DFT results

Cs₂FeVO₅ (space group Imma)
functional: r2SCAN
largest atomic moment: 3.50 μB
magnetisation: 0.00 T
lead of parallel spins over the best other order: -324 meV per magnetic atom

SrCoO₃ (strontium cobaltite) (space group I4/mmm)
functional: r2SCAN+U
largest atomic moment: 2.46 μB
magnetisation: 0.63 T
size of the spin polarisation at Fermi level: 4 %
lead of parallel spins over the best other order: 21 meV per magnetic atom
lab value: SrCoO3 (Pm-3m): net moment = 0.5 μB/atom (on a bulk sample); SrCoO3 (cubic perovskite, Pm-3m): ordered moment = 2.5 μB (single crystal, for Co, high-pressure synthesis)